Simulation summary

ordered NaMg0.5Zn0.5Sb0.75As0.25 [Fmm2] / AM05 / hole effective mass (harmonic mean over directions) 0.161 mₑ
ordered In0.75Ga0.25Se0.25S0.75 [Pm] / LAK / electron effective mass 0.57 mₑ
HfCrAs2 [P-3m1] / r2SCAN+rVV10 / net spin moment 0.00 μB/atom
Zn2Si [Fm-3m] / LDA / compression modulus 89 GPa
Mg5CdPt4Au2 [I4/mmm], at 15 GPa / LDA / V/N 14.4 Å^3/atom
ordered Cd0.25Hg0.25Zn0.5Te [P-42m] / vdW-DF2 / formation energy per atom -0.35 eV atom⁻¹
TlCs4ICl4 [I4/m] / PBEsol / hole effective mass (harmonic mean over directions) 0.537 mₑ / G_Hill 6.19 GPa / Hill Young's modulus EH 16.14 GPa / max. Γ phonon freq. (computed cell) 131.4 1/cm / Cs4TlCl5–Cs4TlI5 mixing energy (I4 endmembers as reference) 10.13 meV/atom / Poisson's ratio νH in the Hill approximation 0.304
ordered In0.4Ga0.6As0.4Sb0.6 [R3m] / r2SCAN / formation energy per atom -0.26 eV atom⁻¹
In3Sc6P2N [C2/m] / r2SCAN / density of electronic states g(E) within roughly 0.4 eV on either side of the Fermi level 0.461 states/eV per atom / max. Γ phonon freq. (computed cell) 403.4 1/cm / Sc2InN–Sc2InP mixing energy (R-3m endmembers as reference) 40.67 meV/atom
WAs2 [P63/mmc] / MACE-MPA-0 (machine-learned potential) (remark: doubtful: it relaxed to a cell whose proportions differ from the given one's by over 8%) / second-order elastic constant C44 12.42 GPa / Poisson's ratio νH in the Hill approximation 0.369 / longitudinal wave velocity of the polycrystalline aggregate 4.093 km/s / polycrystalline shear wave velocity 1.864 km/s / Debye characteristic temperature from elastic data 235.0 K
GaTi2P [R-3m] / r2SCAN+SOC / V/N 16.4 Å^3/atom
L12 Rh3Nb / r2SCAN / lowest optical phonon frequency at Γ (imaginary shown as negative) 147.5 1/cm
AuCu2La [P4/mmm] / PBEsol / formation energy per atom 0.03 eV atom⁻¹
VNaI3 [P63/mmc] / PBEsol (remark: not the ground state) / net spin moment 0.60 μB/atom
MoHgO4 [C2/c], uniaxial strain ∥ [100]: +2.4%, transverse dimensions constant / mTASK / computed minimum direct band gap 3.228 eV
ordered Mg0.5Zn0.5O [Pmmn], +3% biaxial strain parallel to (100), zero out-of-plane strain / HSE06 / computed VBM–CBM gap 3.80 eV; vs measured: Mg0.5Zn0.5O (alloy): band gap = 4.5 eV (film, metastable solid solution)
Al3Mg [I4/mmm], constrained to the VAl3 lattice / HSE06 (remark: without LO-TO splitting) / highest Γ-point phonon frequency 416 1/cm
CaMgGe2P4 [I-4] / r2SCAN+SOC / formation energy per atom -0.46 eV atom⁻¹
B7N5P2 [I-4m2], external pressure of 5 GPa / r2SCAN / volumetric change -1.663 %
AlGa2Sb3 [Cmc21] / r2SCAN / formation energy per atom -0.23 eV atom⁻¹
zinc-blende BP / AFQMC / V/N 11.6 Å^3/atom; vs measured: volume = 11.68 Å³/atom (diffraction)
Zn6In2N [Fm-3m] / SOGGA / lowest optical phonon frequency at Γ (imaginary shown as negative) 48.96 1/cm
Y2SeSTe [Imm2] / SevenNet-l3i5 (machine-learned potential) / max. Γ phonon freq. (computed cell) 235.0 1/cm / Y2Se2Te–Y2S2Te mixing energy (Immm endmembers as reference) 12.11 meV/atom
Sc3Cu3SeS5 [P31m] / r2SCAN / G_Hill 7.01 GPa / Hill Young's modulus EH 20.30 GPa / second-order elastic constant C11 94.32 GPa / second-order elastic constant C12 59.44 GPa / second-order elastic constant C13 49.57 GPa